{"formula": "TlCoF6", "sg": "R-3, rhombohedral", "xc": "PET-OMat-S (machine-learned potential)", "lowest zone-center optical phonon frequency (negative if imaginary) [1/cm]": 119.4}
{"formula": "NbMoRuCo3", "sg": "R3m", "xc": "PBEsol+DMFT", "calculated band-gap energy [eV]": 0.0}
{"formula": "Sn2SSe", "sg": "P-4m2, tetragonal", "xc": "DFT-r2SCAN", "V/N [A^3/atom]": 28}
{"formula": "scheelite-type BaMoO4", "sg": "I41/a", "case": "-1.5% uniaxial strain along [100]", "xc": "vdW-DF2", "calculated lowest direct bandgap [eV]": 4.061, "expt.": "unstrained BaMoO4 (I41/a): band gap = 4.43 eV (Urbach fit of absorption edge)"}
{"formula": "CdSnBi2", "sg": "Pmmn, orthorhombic", "xc": "DFT-r2SCAN", "calculated band-gap energy [eV]": 0.0}
{"formula": "C6H2B2Cl2O4", "sg": "P-1", "case": "at 2 GPa", "xc": "HSE06+D3(BJ)", "lowest zone-center optical phonon frequency (negative if imaginary) [1/cm]": 74.72}
{"formula": "Ge4Si5C3", "sg": "P3m1", "case": "-0.8% biaxial strain in the (0001) plane", "xc": "LAK", "N(E) within ~0.4 eV of EF [states/eV per atom]": 0.085}
{"formula": "Li2GeBr4", "sg": "I4/mmm", "xc": "DFT-HSE06", "V/N [A^3/atom]": 30}
{"formula": "AgCeCu2", "sg": "P63/mmc, hexagonal", "xc": "MS1", "remark": "doubtful: it includes the strain energy of another functional's geometry", "formation energy per atom [eV atom⁻¹]": -0.1}
{"formula": "Ni2CuSn", "sg": "Pmmn", "xc": "DFT-PBEsol", "N(E) within ~0.2 eV of EF [states/eV per atom]": 0.526}
{"formula": "Sc3Ru2Ga", "sg": "P4/mmm, tetragonal", "case": "-1% isotropic strain within the (001) plane", "xc": "TM", "N(E) within ~0.2 eV of EF [states/eV per atom]": 0.489, "E_strained − E_unstrained [meV/atom]": 2.443, "avg. in-plane stress (+ = tension) [GPa]": -2.264}
{"formula": "AgSc4AlSe8", "sg": "P-42m", "case": "-2.4% uniaxial strain along [100]", "xc": "DD-r2SCANH", "remark": "doubtful: the step to a band edge, which was taken from another method's bands, may not hold here", "calculated band-gap energy [eV]": 2.9}
{"formula": "V2AlC", "sg": "R3m, rhombohedral", "xc": "DFT-PBEsol", "N(E) within ~0.2 eV of EF [states/eV per atom]": 0.534, "mean Fermi speed [10⁵ m/s]": 3.190, "relative energy E_rel (reference: P63/mmc structure) [meV/atom]": 11.91}
{"formula": "Sn3S", "sg": "Pmm2, orthorhombic", "xc": "DFT-r2SCAN", "unit-cell edge length a [angstrom]": 4.240, "unit cell dimension b [angstrom]": 5.865, "lattice parameter c [angstrom]": 4.359, "volumetric mass density [g cm⁻³]": 5.947, "average nearest-neighbor distance [angstrom]": 2.806, "shortest Sn–X distance (X in the first shell) [angstrom]": 2.657}
{"formula": "Ba2PbS3", "sg": "P-3m1, trigonal", "case": "P3m1 ordering, 33% unlike pairs", "xc": "DFT-r2SCAN", "energy per atom referenced to the P-3m1-ordered phase with 33% unlike pairs [meV/atom]": 0.003}
{"formula": "Au7Ni2", "sg": "P-31m, trigonal", "xc": "r2SCAN+rVV10+SOC", "N(E) within ~0.2 eV of EF [states/eV per atom]": 0.599}